{"compound": "ThCI", "space_group": "C2/m", "method": "r2SCAN+rVV10", "mean atomic volume [Å^3/atom]": 27}
{"compound": "Ca2Hf3Sb2O13", "space_group": "P-1", "system": "no spin", "method": "r²SCAN", "mean atomic volume [Å^3/atom]": 13}
{"compound": "Rb2TlAlF6", "space_group": "F-43m", "method": "HSE", "mean atomic volume [Å^3/atom]": 18}
{"compound": "monoclinic lithium metaborate", "method": "GGA-PBE", "mean atomic volume [Å^3/atom]": 10, "experiment": "volume = 9.26 Å³/atom (diffraction)"}
{"compound": "LiYSiSe4", "space_group": "P21, no. 4", "method": "r²SCAN", "mean atomic volume [Å^3/atom]": 25}
{"compound": "Cs3W2NCl10", "space_group": "I4/mmm", "method": "r2SCAN+U+rVV10", "mean atomic volume [Å^3/atom]": 30}
{"compound": "Na2Nb3B10", "space_group": "P6/mmm, no. 191", "method": "GGA-PBE", "mean atomic volume [Å^3/atom]": 10}
{"compound": "CuCl4", "space_group": "P21/c, no. 14", "method": "r2SCAN+rVV10", "mean atomic volume [Å^3/atom]": 23}
{"compound": "VPoCl6", "space_group": "P-31m", "method": "r2SCAN+U", "mean atomic volume [Å^3/atom]": 30}
{"compound": "LuBiO4", "space_group": "I-4m2", "method": "HSE", "mean atomic volume [Å^3/atom]": 16}
{"compound": "boron orthophosphate (BPO4)", "space_group": "C2221, no. 20", "method": "GGA-PBE", "mean atomic volume [Å^3/atom]": 11, "experiment": "BPO4 (P3121): volume = 9.48 Å³/atom (diffraction)"}
{"compound": "CsK4Br5", "space_group": "I4/m, no. 87", "method": "r2SCAN+rVV10", "mean atomic volume [Å^3/atom]": 38}
{"compound": "AlICl6", "space_group": "P21", "method": "r2SCAN+rVV10", "mean atomic volume [Å^3/atom]": 28, "experiment": "volume = 28.75 Å³/atom (diffraction)"}
{"compound": "LiAgF3", "space_group": "Pca21", "method": "r²SCAN", "mean atomic volume [Å^3/atom]": 13}
{"compound": "Sr2MnCrO6", "space_group": "Cmc21, no. 36", "method": "r2SCAN+U", "mean atomic volume [Å^3/atom]": 12}
{"compound": "U6Si5", "space_group": "C2/m", "method": "r²SCAN", "mean atomic volume [Å^3/atom]": 18}
{"compound": "lithium gallium sulfide (LiGaS2)", "space_group": "I-42d, no. 122", "method": "r2SCAN+rVV10", "mean atomic volume [Å^3/atom]": 20, "experiment": "LiGaS2 (Pna21): volume = 20.01 Å³/atom (diffraction)"}
{"compound": "Gd3Au3Bi4", "space_group": "I-43d, no. 220", "method": "r2SCAN+rVV10", "mean atomic volume [Å^3/atom]": 26}
{"compound": "chromium monoxide (CrO)", "space_group": "P42/m, no. 84", "method": "r2SCAN+U", "mean atomic volume [Å^3/atom]": 11}
{"compound": "KCaBe3F9", "space_group": "P-6c2", "method": "r2SCAN0", "mean atomic volume [Å^3/atom]": 14}
{"compound": "Rb2MnPdBr6", "space_group": "P4/mbm, no. 127", "method": "r2SCAN+U+rVV10", "mean atomic volume [Å^3/atom]": 29}
{"compound": "Tl2Ti(BO3)2", "space_group": "R-3, no. 148", "method": "r2SCAN+rVV10", "mean atomic volume [Å^3/atom]": 14}
{"compound": "GaSiS", "space_group": "R-3m, no. 166", "method": "optB86b-vdW", "mean atomic volume [Å^3/atom]": 22}
{"compound": "Cs2TlBiBr6", "space_group": "Fm-3m, no. 225", "method": "r²SCAN", "mean atomic volume [Å^3/atom]": 43}